Computed values

NaLaS$_4$ in P4/nbm, No. 125
functional: r2SCAN
heat of formation: -1.40 eV/atom

OsC3O3I3 in P-1
functional: r2SCAN+rVV10
magnetic moment per atom: 0.00 μ_B/atom

ScZnAsS in P6$_3$mc, No. 186
functional: r2SCAN
heat of formation: -1.25 eV/atom

Cs$_7$Sr$_{17}$I$_{39}$ in P1, No. 1
functional: r2SCAN+rVV10
remark: the crystal is unstable
reaction energy for release of solid iodine: 2.53 eV per I atom

KIn4Cl5 in P-1
functional: r2SCAN+rVV10
volume: 30.3 Å³ per atom

La$_4$ZrSb$_5$ in I4/m, No. 87
functional: r2SCAN
magnetic moment per atom: 0.00 μ_B/atom

FeTiN$_2$ in R$\bar{3}$m, No. 166
functional: r2SCAN+rVV10
magnetic moment per atom: 0.00 μ_B/atom

UAsP in P4/nmm
functional: r2SCAN
energy released on reaction with ice: 1.15 eV per molecule

Ba$_2$PBr in R$\bar{3}$m, No. 166
functional: r2SCAN+rVV10
magnetic moment per atom: 0.00 μ_B/atom

LiZnN in F-43m
functional: HSE06
calculated min. direct gap: 1.89 eV
mass per unit volume: 4.97 g cm⁻³
signed distance to the hull of all other phases (positive above): -72 meV per atom
measured: band gap 1.91 eV (at an unstated temperature), density 4.61 g/cm³ (antifluorite type)

NaCuMoO4(OH) in Pnma
functional: r2SCAN
mass per unit volume: 4.04 g cm⁻³
signed distance to the hull of all other phases (positive above): 6 meV per atom
cohesive energy of the solid: 4.70 eV/atom

TlLaTe2 in P4/mmm
functional: r2SCAN+rVV10
volume: 32.7 Å³ per atom

Nd2O3 in P-3m1
functional: r2SCAN
heat of formation: -3.63 eV/atom
measured: formation enthalpy -1807 kJ/mol (powder, 298.15 K, assessed combustion and solution calorimetry)

Co$_2$MnS$_4$ in Imma, No. 74
functional: PBE
largest local moment: 2.67 Bohr magnetons
net magnetization: 0.17 T
absolute value of the spin polarization at E$_F$: 21 %

MgSn$_2$F$_6$ in C2/c, No. 15
functional: PBE
magnetic moment per atom: 0.00 μ_B/atom

CrGeTe$_3$ in R$\bar{3}$, No. 148
functional: PBE
heat of formation: -0.16 eV/atom

RhPdPt$_2$ in P4/mmm, No. 123
functional: PBE
volume: 15.1 Å³ per atom

Nb$_2$CoB$_2$H in P4/mbm, No. 127, spin-paired calculation
functional: r2SCAN
heat of formation: -0.52 eV/atom

KN$_3$ in P3$_1$21, No. 152
functional: HSE06
volume: 17.6 Å³ per atom
measured: KN3 (I4/mcm): volume 16.62 Å³/atom (diffraction)

double perovskite Na$_2$LiAlH$_6$
functional: PBEsol
calculated band gap E$_g$: 2.47 eV

α-BeI$_2$ in Ibam, No. 72
functional: diffusion Monte Carlo on cohesion (with LDA's fixed nodes, against r2SCAN+rVV10)
DMC correction to the cohesive energy: -0.16 eV/atom

TlCrCl$_3$ in I4/mcm, No. 140
functional: r2SCAN+U
mass per unit volume: 4.83 g cm⁻³
signed distance to the hull of all other phases (positive above): 6 meV per atom

NaAlSe2 in I-42d
functional: HSE06
calculated band gap E$_g$: 3.69 eV

AgSbCl in P$\bar{3}$m1, No. 164
functional: r2SCAN+rVV10
modulus of elasticity in shear: 6 GPa
elastic modulus: 18 GPa